First-principles data

1. HFeO2 [P-1]: PBEsol+U largest local magnetic moment (spin contribution) 4.204 Bohr magnetons [experimental value: HFeO2 (Pnma): ordered moment = 3.8 μB (powder, for Fe, quoted from Bocquet and Kennedy)]
2. Na3Fe3PtO8 [R-3m], in the Na3Fe3NiO8 lattice: DFT (PBEsol) largest local magnetic moment (spin contribution) 0.970 Bohr magnetons